DFT results

* orthorhombic strontium zirconate (Pnma): DFT (r2SCAN) ε_elec from r2SCAN 4.25
* β-Ga2Se3 (Cc): DFT (r2SCAN) ε_elec from r2SCAN 6.89; vs expt.: Ga2Se3 (phase not stated): electronic permittivity = 8.9
* HgTiO3 (P21/c): DFT (r2SCAN) ε_elec from r2SCAN 5.35
* NaNbO₂ (P6₃/mmc): DFT (r2SCAN) ε_elec from r2SCAN 7.78
* W₃TeS₅ (P321): DFT (r2SCAN) ε_elec from r2SCAN 11.26
* magnesium oxide (P6₃/mmc): DFT (r2SCAN) ε_elec from r2SCAN 3.00; vs expt.: MgO (phase not stated): electronic permittivity = 2.95 (optical frequencies)
* K3TlNbO3F3 (I4mm): DFT (r2SCAN) ε_elec from r2SCAN 3.16
* Si3As2O9 (I-43m): DFT (r2SCAN) ε_elec from r2SCAN 2.89
* silver aluminum telluride (I4̄2d): DFT (r2SCAN) ε_elec from r2SCAN 7.57
* copper diphosphide (P2₁/c): DFT (r2SCAN) ε_elec from r2SCAN 14.63; vs expt.: CuP2 (monoclinic, P21/c): electronic permittivity = 10.5 (film, 300 K, spectroscopic ellipsometry)
* CoAlO₃ (C2/m): DFT (r2SCAN) ε_elec from r2SCAN 5.18
* Cs₄PdTe₂Br₂ (Cmmm): DFT (r2SCAN) ε_elec from r2SCAN 5.03
* KNaBa₇Al₁₂O₂₄Te (Pm): DFT (r2SCAN) ε_elec from r2SCAN 3.82
* Ba₇I₂F₁₂ (P3̄m1): DFT (r2SCAN) ε_elec from r2SCAN 2.57
* CuSi₂N₃ (Cmc2₁): DFT (r2SCAN) ε_elec from r2SCAN 5.27
* LaY₅W₄Sb₂O₂₄ (P2): DFT (r2SCAN) ε_elec from r2SCAN 5.09
* Na3BO3 (P21/c): DFT (r2SCAN) ε_elec from r2SCAN 2.34
* Nb3Ir4Al2Sb3 (P-43m): DFT (r2SCAN) ε_elec from r2SCAN 18.10
* GeSiS₃ (P2₁/c): DFT (r2SCAN) ε_elec from r2SCAN 5.14
* 2H-silicon carbide (P6₃mc): DFT (r2SCAN) ε_elec from r2SCAN 6.59; vs expt.: electronic permittivity = 6.84 (2H, along c)
* KInTe2 (I4/mcm): DFT (r2SCAN) ε_elec from r2SCAN 6.87
* MgSnI₄ (P2₁/m): DFT (r2SCAN) ε_elec from r2SCAN 4.77
* sodium trithiocarbonate (C2/c): DFT (r2SCAN) ε_elec from r2SCAN 3.77
* Si₃₉BC₃₉As (P1): DFT (r2SCAN) ε_elec from r2SCAN 6.75
* CuBeAlSiPN5 (C2221): DFT (r2SCAN) ε_elec from r2SCAN 5.06
* indium arsenate (Pbcn): DFT (r2SCAN) ε_elec from r2SCAN 3.99
* Li₆Ag₄Cd₂In₇AsSe₄S₁₆ (I4̄): DFT (r2SCAN) ε_elec from r2SCAN 6.13
* LiAl₂TaW₂N₆ (Cmcm): DFT (r2SCAN) ε_elec from r2SCAN 10.53
* CsZn4(BO3)3 (P2/c): DFT (r2SCAN) ε_elec from r2SCAN 2.87
* InGeAsO₆ (P4₂nm): DFT (r2SCAN) ε_elec from r2SCAN 4.31
* Sc₂TeSe₂ (Immm): DFT (r2SCAN) ε_elec from r2SCAN 9.80
* YIn₃S₆ (P2₁/m): DFT (r2SCAN) ε_elec from r2SCAN 7.60